First-principles data

V4Cr (R-3m)
functional: vdW-DF3-opt1
DOS within ~0.2 eV of EF: 1.374 states/eV per atom

hcp gallium (P63/mmc)
functional: vdW-DF-cx
mean atomic volume: 19 A^3/atom
lab value: Ga (Cmcm): volume 18.63 Å³/atom (220 K, diffraction)

Y3As2Bi (P-3m1)
functional: PET-OMat-S (machine-learned potential)
bulk modulus: 65 GPa

Rh3Ni (P-6m2)
functional: r2SCAN+rVV10
remark: not the ground state; doubtful
formation energy from the elements: 0.1 eV per atom